First-principles data

Within MS2, rock-salt HfN (Fm-3m) is found to have a volume of 11.5 Å³/atom. In experiments on it, the volume is 11.53 Å³/atom (diffraction).
Within rigid-ion Morse (force field), rutile-type zirconia (P42/mnm, tetragonal) ((001) in-plane biaxial strain of -2.25%) is found to have a volume of 12.4 Å³/atom. When unstrained ZrO2 (P21/c) is measured, the volume is 11.88 Å³/atom (diffraction).
monoclinic In4Al4As7Sb (Pm, monoclinic) ((001) in-plane biaxial strain of +1%) was studied in MACE-MPA-0 (machine-learned potential), where its volume equals 27.2 Å³/atom.
Within PET-OMat-S (machine-learned potential), Co3Ag3Sb2 (P4mm) is found to have a volume of 16.7 Å³/atom.
Within PBEsol, Hf2Zr3O10 (R-3m) (+3% biaxial strain in the (0001) plane) is found to have a volume of 11.0 Å³/atom.
Within r²SCAN+D3(BJ), hexagonal TaWS4 (P-6m2, hexagonal) ((0001) in-plane biaxial strain of -1.5%) is found to have a volume of 18.2 Å³/atom.
Within PBE, Tl2Ga2S3Se (Pm) is found to have a volume of 25.3 Å³/atom.
Within MACE-MPA-0 (machine-learned potential), tetragonal tantalum pentoxide (Ta2O5) (I4/mmm, tetragonal) is found to have a volume of 19.0 Å³/atom. In the lab, Ta2O5 (Pmmm) shows a volume of 12.73 Å³/atom (diffraction).
orthorhombic AlB7N8 (Imm2, orthorhombic) (pressure: 4 GPa) was studied in PET-OMat-S+D3(BJ) (machine-learned potential), where its volume equals 8.6 Å³/atom.
tetragonal W3MoGeSi7 (I4mm, tetragonal) ((110) in-plane biaxial strain of -1.5%) was studied in PBE, where its volume equals 13.5 Å³/atom.
Within LDA, monoclinic Al2ScInN4 (P2/m, monoclinic) is found to have a volume of 9.9 Å³/atom.
orthorhombic zinc germanium nitride (ZnGeN2) (Pmc21, orthorhombic) was studied in PW91, where its volume equals 11.7 Å³/atom. Experimentally, ZnGeN2 (Pna21) has a volume of 11.40 Å³/atom (diffraction).
rhombohedral Zr3Mo3Si2 (R32, rhombohedral) ((0001) in-plane biaxial strain of -2%) was studied in PBEsol, where its volume equals 16.3 Å³/atom.
monoclinic PZT 60/40 (Pb5Zr3Ti2O15) (Cm, monoclinic) was studied in PET-OMAD-S (machine-learned potential), where its volume equals 13.6 Å³/atom.
Within PBEsol, Na3Sb (Pmm2) is found to have a volume of 27.8 Å³/atom. In experiments on Na3Sb (P63/mmc), the volume is 29.48 Å³/atom (diffraction).
Within r2SCAN, tetragonal CaMgBiF (P4/nmm, tetragonal) is found to have a volume of 22.4 Å³/atom.